Computed values

r²SCAN run on rhombohedral CoCsS₂ (R3m, no. 160), same cell size and shape as CsIrS₂ finished: mh* (harmonic average over directions) = 2.398 m₀, G_Hill = 34.47 GPa, E_Hill = 82.76 GPa, C11 = 95.55 GPa, C12 = 20.56 GPa
HSE run on K2NaYCl6 (R-3), -3% biaxial strain in the (0001) plane finished: cell volume per atom = 28.9 Å3/atom
r²SCAN run on Ti2Ag (I4/mmm), +1.5% uniaxial strain along [100] finished: density of electronic states g(E) within roughly 0.2 eV on either side of the Fermi level = 0.525 states/eV per atom, mean Fermi speed = 3.944 10⁵ m/s, strain energy = 1.191 meV atom⁻¹, σ_uniaxial (tensile > 0) = 1.807 GPa
rVV10 run on monoclinic C₁₆H₂₈CuN₂O₂ (C2/c, no. 15) finished: cell volume per atom = 8.6 Å3/atom [lab value: volume 9.14 Å³/atom (173 K, diffraction)]
SG4 run on Li2ZnSiS2Te2 (C2) finished: cell volume per atom = 22.7 Å3/atom
HSEsol run on rhombohedral Al₃In₅P₄Sb₄ (R3m, no. 160), -0.8% (0001) biaxial strain finished: calculated energy gap = 0.25 eV
r²SCAN run on tetragonal Pt₆ReCr (P4/mmm, no. 123) finished: density of electronic states g(E) within roughly 0.2 eV on either side of the Fermi level = 0.789 states/eV per atom, near-EF spin polarization = 36.53 %, max. atomic spin moment ms = 3.513 μB
N12 run on orthorhombic FeCoLa₂Si₄ (Amm2, no. 38) finished: cell volume per atom = 17.0 Å3/atom
SCC-DFTB (tight binding) run on monoclinic C (C2/m, no. 12), ε_[100] = +0.5%, uniaxial finished: electron effective mass m* = 0.85 m₀ [lab value: unstrained C (diamond, Fd-3m): electron mass 0.386 m_e (single crystal, conductivity, time-resolved cyclotron resonance)]
rVV10 run on triclinic C₁₀H₂F₄O₂Te (P-1, no. 2) finished: calculated Eg^dir = 2.336 eV
r²SCAN run on Mg3WN4 (I-42m) finished: cell volume per atom = 12.9 Å3/atom
LDA run on orthorhombic SnZnBeGeP₄ (Ama2, no. 40) (remark: doubtful: it includes the strain energy of another functional's geometry) finished: E − E(I-4 ordering) = 27.68 meV atom⁻¹
r2SCAN+SOC run on trigonal Mo₂Al₃Nb₄ (P-3m1, no. 164) finished: density of electronic states g(E) within roughly 0.2 eV on either side of the Fermi level = 0.747 states/eV per atom
r²SCAN run on rhombohedral NbTlBa₂O₆ (R-3, no. 148), +1.6% strain along the [0001] axis, no transverse cell relaxation finished: strain energy = 2.503 meV atom⁻¹, σ_uniaxial (tensile > 0) = 3.337 GPa
GFN1-xTB (tight binding) run on cubic Pt₇Ta (Fm-3m, no. 225) finished: lowest ω_opt(Γ) (< 0 if imaginary) = -50.54 cm⁻¹
r²SCAN run on rhombohedral Sc₄Ba₃O₉ (R-3, no. 148), -2% (0001) biaxial strain finished: cell volume per atom = 14.1 Å3/atom
vdW-DF-cx run on Rb4IrO4 (C2/m) (remark: doubtful: it includes the strain energy of another functional's geometry) finished: ΔHf = -1.40 eV/atom
LDA run on Sn2Pb2HgTe5 (Cm) finished: calculated energy gap = 0.00 eV
GGA-PBEsol run on orthorhombic GaPd₂Pt (Fmmm, no. 69) finished: ΔHf = -0.50 eV/atom
r²SCAN run on rock-salt LaS, same cell size and shape as ThS finished: average nearest-neighbor distance ⟨dNN⟩ = 2.862 angstrom, average La-site bond length (6 nearest neighbors) = 2.862 angstrom
r²SCAN run on cubic ScSrBa₂O₆ (Fm-3m, no. 225) finished: cell volume per atom = 17.0 Å3/atom
r²SCAN run on orthorhombic VMgO₃ (Cmcm, no. 63), -1% (010) biaxial strain finished: cell volume per atom = 13.7 Å3/atom [lab value: unstrained VMgO3 (Cmmm): volume 13.88 Å³/atom (diffraction)]
LDA run on tetragonal K₂SiBr₆ (I4/m, no. 87) finished: calculated energy gap = 1.63 eV
MACE-MPA-0 (machine-learned potential) run on BaCdTiSe4 (P21/m), +2% biaxial strain in the (100) plane (remark: doubtful: it relaxed to a cell whose proportions differ from the given one's by over 8%) finished: strain energy = 1.400 meV atom⁻¹, avg. in-plane stress (+ = tension) = 0.321 GPa
GGA-PBEsol run on H8Ni3P2O12 (P21/c) finished: ΔHf = -1.36 eV/atom
HSE run on monoclinic GaAlSSe₂ (Cc, no. 9) finished: cell volume per atom = 24.5 Å3/atom
HSE run on hexagonal AuCaSb (P6₃mc, no. 186), +1.6% (10-10) biaxial strain finished: density of electronic states g(E) within roughly 0.2 eV on either side of the Fermi level = 0.026 states/eV per atom
PET-MAD-S 1.6 (machine-learned potential) run on rhombohedral SnSi₆C₃Ge₄ (R3m, no. 160) finished: B0 = 105 GPa
BEEF-vdW run on tetragonal Pt₂Co₂Fe₃Mn₃ (P4mm, no. 99), same cell size and shape as Mn₃Fe₃Co₂Ni₂ (remark: doubtful) finished: density of electronic states g(E) within roughly 0.2 eV on either side of the Fermi level = 1.212 states/eV per atom, near-EF spin polarization = 16.03 %, max. atomic spin moment ms = 2.535 μB
GW (G0W0@HSE06) run on orthorhombic In₃BP₂As₂ (Cmm2, no. 35) finished: calculated energy gap = 0.86 eV
LDA run on hexagonal CuCo (P-6m2, no. 187), under 2 GPa finished: density of electronic states g(E) within roughly 0.2 eV on either side of the Fermi level = 1.142 states/eV per atom, mean Fermi speed = 2.863 10⁵ m/s, near-EF spin polarization = -66.71 %, max. atomic spin moment ms = 1.482 μB
r2SCANh run on rhombohedral Au₄Li₃NaBr₈ (R-3m, no. 166), +2.4% biaxial strain in (0001), no Poisson relaxation finished: calculated energy gap = 3.90 eV